Simulation summary

1. MgCdZn2O4 in No. 156: DFT-PBE hole mass (harmonic mean over directions) 0.757 m_e
2. PVO4 in No. 65, +2.4% biaxial strain in the (001) plane: rVV10 net magnetic moment 0.00 μB/atom
3. Sc2Sb4Te9, sheet: RPBE electron affinity 3.95 eV
4. zinc-blende SiGe: DFT (LDA) (remark: without LO-TO splitting) highest zone-center phonon frequency 409 cm-1; vs observed: Si0.5Ge0.5 (diamond-type random alloy, Fd-3m): highest zone-centre phonon = 490 cm⁻¹ (film, 300 K, Raman scattering)
5. RbCaBr2I in No. 51, +2.4% uniaxial strain along [001]: HSE06@PBE theoretical smallest direct gap 4.291 eV
6. Sc2Ga3AlN6 in No. 156: PET-OMat-S (machine-learned potential) volume 10.1 Å³/atom
7. Ga3AlO6 in No. 8, -1.5% biaxial strain in the (010) plane: GFN1-xTB (tight binding) volume 10.8 Å³/atom
8. Ba2ZrGeO6 in Amm2: r2SCAN+rVV10 bulk modulus 130 GPa
9. HfMnPb2Si2 in No. 12, on the lattice of NbMnPb2Si2: optB88-vdW net magnetic moment 0.52 μB/atom
10. PbZnTe2 in No. 140, at 2 GPa: DFT-PBE lattice constant a 7.910 Å, lattice constant c 7.061 Å, density 7.934 g/cm³, mean distance to the nearest neighbour 2.875 Å, shortest distance from Te to its first shell of neighbours 2.703 Å, longest distance from Te to its first shell of neighbours 2.703 Å
11. calcite-type FeCO3, +1.6% biaxial strain in the (0001) plane: DFT-PBE theoretical band gap 0.00 eV
12. GaAlAsSb in No. 160: DFT-PBE formation energy -0.27 eV/atom
13. Pt3PdSi4 in No. 6: rSCAN density of states within about 0.2 eV of the Fermi level 0.218 states/eV per atom
14. AuTe2Cl in No. 63, at 2 GPa: PET-OMat-S (machine-learned potential) volume 26.6 Å³/atom; vs observed: AuTe2Cl (Cmcm) at ambient pressure: volume = 26.16 Å³/atom (diffraction)
15. Cr2AgTe4 in No. 227, -1% biaxial strain in the (001) plane: vdW-DF-cx net magnetic moment 0.78 μB/atom
16. RuCoNi2Si8 in Cmmm: DFT-PBE volume 13.6 Å³/atom
17. SnVMoSe6 in No. 156: rev-vdW-DF2 formation energy -0.41 eV/atom
18. InGaAl2S6 in No. 146: DFT-PBE formation energy -0.74 eV/atom
19. Ba3Bi2O6 in I4/mmm: DFT-PBE hole mass (harmonic mean over directions) 0.202 m_e
20. AgCoAl in I4mm: DFT-r2SCAN density of states within about 0.2 eV of the Fermi level 0.435 states/eV per atom
21. Si6C5Ge in No. 8, +0.5% biaxial strain in the (001) plane: PET-OMAD-S (machine-learned potential) volume 11.8 Å³/atom
22. AgCu2N in No. 123: PET-OMat-S (machine-learned potential) volume 15.8 Å³/atom
23. Zn4Bi2S in No. 123: SevenNet-0 (machine-learned potential) volume 25.3 Å³/atom
24. EuSr2I6 in No. 15: PBE+U volume 45.7 Å³/atom
25. Na2SO in No. 157: HSE06@PBE theoretical band gap 2.36 eV
26. MoRe2Se4 in No. 1: DFT-r2SCAN volume 21.6 Å³/atom
27. TaWB2 in No. 166: PET-OMAD-S (machine-learned potential) shear modulus (Hill average) 144.6 GPa, Young's modulus (Hill average) 366.1 GPa, elastic constant C11 446.5 GPa, elastic constant C12 152.3 GPa, elastic constant C13 186.6 GPa, elastic constant C33 403.7 GPa
28. FeSi-type RhSn, +0.5% uniaxial strain along [110]: DFT-r2SCAN volume 17.2 Å³/atom; vs observed: unstrained RhSn (P213): volume = 16.90 Å³/atom (diffraction)
29. TiW6 in No. 69, -1.2% biaxial strain in the (001) plane: PET-OMAD-S (machine-learned potential) volume 15.5 Å³/atom
30. NbFeAl in No. 8: DFT-PBE net magnetic moment 0.00 μB/atom
31. SnSi7 in No. 156, +2.4% uniaxial strain along [0001]: DFT-PBEsol volume 21.9 Å³/atom
32. BaLuMn2O5 in No. 129: PBE+U largest spin moment on one atom 4.380 μB